RuHfP8 in P-31c / DFT-HSE06 / computed band gap: 0.0 eV
CsHgScSe3 in P3m1 / HSEsol / computed band gap: 1.8 eV
ZnBe2Te3 in Cmc21 / DFT-HSE06 / computed band gap: 2.7 eV
Cs8KYZr3As8 in C2 / DFT-HSE06 / computed band gap: 1.4 eV
Ga2Te5 in I4/m / HSE06+D3 / computed band gap: 1.3 eV [observed: Ga2Te5 (I4/m): smallest direct gap 1.36 eV (film, optical absorption corrected for scattering)]
Tl3TaTe4 in I-43m / DFT-HSE06 / computed band gap: 1.9 eV
VInO4 in I4_1/amd / DFT-HSE06 / computed band gap: 4.2 eV
GeAs in R3m / DFT-HSE06 / computed band gap: 0.6 eV [observed: GeAs (monoclinic layered, C2/m): band gap 0.8 eV (single crystal, 77 K, scanning tunnelling spectroscopy)]
Ag2GaNbO2(AsO4)2 in Pna21 / DFT-HSE06 / computed band gap: 3.8 eV
Ga4In3Sb3Te6 in F222 / DFT-HSE06 / computed band gap: 0.9 eV
Bi2Ge2O7 in Fd-3m / DFT-HSE06 / computed band gap: 3.8 eV
CaLi2O2 in P-3m1 / an optimally tuned hybrid / computed band gap: 7.8 eV
TcZr8 in C2/m / DFT-r2SCAN / computed band gap: 0.0 eV
ScCu2KB2S6 in P6_3/m / DFT-HSE06 / computed band gap: 2.7 eV
Sc4CON2 in R-3m / DFT-r2SCAN / computed band gap: 0.0 eV
TlCs3I4 in Im-3m / DFT-HSE06 / computed band gap: 3.6 eV
ZnBe4Te5 in I-4 / G0W0 with spin-orbit coupling / computed band gap: 3.0 eV
Zn5Te4S in Imm2 / r2SCAN+rVV10 / computed band gap: 1.5 eV
PbMg2As2 in P-3m1 / HSE06 with spin-orbit coupling / computed band gap: 0.5 eV
Ti2BeCaO6 in Pmc2_1 / DFT-HSE06 / computed band gap: 4.6 eV
GaAlO3 in R32 / DFT-r2SCAN / computed band gap: 5.0 eV [observed: GaAlO3 (alloy, R-3c): band gap 6.45 eV (film, XPS energy-loss onset)]
Ca2H2Te in I4/mmm / DFT-HSE06 / computed band gap: 1.9 eV
ThPb3K2F12 in P-6 / DFT-r2SCAN / computed band gap: 5.5 eV
W2TaNaSi6N12 in P6_3/mcm / DFT-r2SCAN / computed band gap: 1.9 eV
OsFeAs4 in P2/m / DFT-r2SCAN / computed band gap: 0.5 eV
CrAlBeO4 in Pnma / r2SCAN+U / computed band gap: 3.3 eV
Bi2OF4 in P2_1/m / r2SCAN+rVV10 / computed band gap: 3.9 eV
AgCs2SbTe4 in Fddd / DFT-HSE06 / computed band gap: 0.4 eV
monoclinic ZnAs2 / DFT-HSE06 / computed band gap: 1.0 eV [observed: band gap 1.05 eV (a direct gap, at an unstated temperature, from exciton absorption spectra)]
MgGa(CN2)2(OH) in Cc / r2SCANh / computed band gap: 4.6 eV
HgAu3 in P-3m1 / DFT-r2SCAN / computed band gap: 0.0 eV
La4Ge3 in I-43d / DFT-r2SCAN / computed band gap: 0.0 eV